Rb2SiS3 (C2/m, #12) was studied in DFT-HSE06, where its calculated energy band gap equals 3.91 eV.

K6Zn3F14 (P3) was studied in DFT-r2SCAN, where its calculated energy band gap equals 0.06 eV.

hafnium copper carbide (Hf6CuC4) (Cmcm, #63) was studied in DFT-r2SCAN, where its calculated energy band gap equals 0.00 eV.

Hg2SeS (P-4m2, #115) was studied in DFT-HSE06, where its calculated energy band gap equals 0.00 eV.

potassium lithium uranium telluride (K2Li2UTe4) (C2/m, #12) was studied in DFT-HSE06, where its calculated energy band gap equals 1.90 eV.

Within DFT-HSE06, KIn2AcBr6 (R3) is found to have a calculated energy band gap of 3.98 eV.

Within DFT-HSE06, C14H15BrO3 (P2_1, #4) is found to have a calculated energy band gap of 4.17 eV.

RbFe(CO3)2 (R-3, #148) was studied in DFT-HSE06, where its calculated energy band gap equals 3.54 eV.

Ba10CuRu4O20 (I4/m) was studied in DFT-HSE06, where its calculated energy band gap equals 0.15 eV.

Zr3VSe8 (C2/m) was studied in DFT-HSE06, where its calculated energy band gap equals 0.00 eV.

C9H6BrClO (P2_1/c, #14) was studied in DFT-HSE06, where its calculated energy band gap equals 3.71 eV.

CaNbO3 (R-3c) was studied in DFT-HSE06, where its calculated energy band gap equals 0.00 eV.

Sr2Mn3Sb2O2 (I4/mmm) was studied in DFT-HSE06, where its calculated energy band gap equals 0.00 eV.

La4ON3 (Cmmm, #65) was studied in DFT-r2SCAN, where its calculated energy band gap equals 0.00 eV.

CsCaGaS3 (Cmcm) was studied in DFT-HSE06, where its calculated energy band gap equals 3.06 eV.

Within DFT-HSE06, hafnium zirconium palladium arsenide (Hf2ZrPd4As4) (Pm, #6) is found to have a calculated energy band gap of 0.00 eV.

calcium bismuth ruthenium oxide (CaBiRuO6) (P-31c, #163) was studied in DFT-HSE06, where its calculated energy band gap equals 2.03 eV.

beta-glycine (Gly) was studied in DFT-HSE06, where its calculated energy band gap equals 7.00 eV.

Within DFT-r2SCAN, the Sr-Zn-Ga compound Sr3Zn3Ga2 (Cmcm, #63) is found to have a calculated energy band gap of 0.00 eV.

LaPS4 (P2_1/m, #11) was studied in r²SCAN+rVV10, where its calculated energy band gap equals 1.73 eV.

Within DFT-HSE06, calcium arsenide (CaAs4) (P4_12_12, #92) is found to have a calculated energy band gap of 1.73 eV.

Within DFT-HSE06, Zr3SiSe3 (I4_132, #214) is found to have a calculated energy band gap of 0.00 eV.

Within r²SCAN+U, SrCo2SbF8 (P-1, #2) is found to have a calculated energy band gap of 0.00 eV.

AgCd2GaS4 (Pmn21) was studied in GW (G0W0@r²SCAN), where its calculated energy band gap equals 2.41 eV. When AgCd2GaS4 (Pmn21) is measured, the band gap is 2.15 eV (300 K).